At the r2SCAN level, GdLaLiSbTe₂ (Cmcm, orthorhombic) shows a largest atomic moment of 7.03 μB, a magnetisation of 0.00 T and a lead of parallel spins over the best other order of -1 meV per magnetic atom.
At the r2SCAN+U level, Fe₂SiO₆ (P4₂/mnm, tetragonal) shows a volume of 9.3 Å³/atom.
According to r2SCAN, Be₁₆Co₆V (Fd3̄m, cubic) has a volume of 9.1 Å³/atom.
According to r2SCAN, V4Co4Ge5 (P-43m) has an energy of formation of -0.07 eV/atom.
According to HSE06, MgO₄H₂ (P1̄, triclinic) has a calculated least direct gap of 4.74 eV.
When NbO2 (I41/a) is measured, the band gap is 0.88 eV. According to PBE, NbO₂ (P2₁/c, monoclinic) has a calculated band gap of 0.00 eV.
Experiment gives SrF2 (Fm-3m) a volume of 15.54 Å³/atom (diffraction). According to HSE06, SrF₂ (P4₂/mnm, tetragonal) has a volume of 19.6 Å³/atom.
According to PBE, CoPt3 (Pm-3m) has an energy of formation of -0.06 eV/atom.
At the r2SCAN+U level, Cr₈O₁₁ (P2, monoclinic) shows a largest atomic moment of 2.52 μB, a magnetisation of 0.00 T and a lead of parallel spins over the best other order of -76 meV per magnetic atom.
At the r2SCAN+U level, CrPt₂O₆ (Pmn2₁, orthorhombic) shows a largest atomic moment of 1.95 μB, a magnetisation of 0.24 T, a size of the spin polarisation at Fermi level of 93 % and a lead of parallel spins over the best other order of 91 meV per magnetic atom.
In the lab, SnCu2BaSe4 (Ama2) shows an optical gap of 1.72 eV (roughly, at an unstated temperature). According to HSEsol, SnCu₂BaSe₄ (Ama2, orthorhombic) has a calculated band gap of 1.62 eV.
According to r2SCAN+rVV10, Hf₂LaNaO₆ (R3, rhombohedral) has a net moment of 0.00 μB/atom.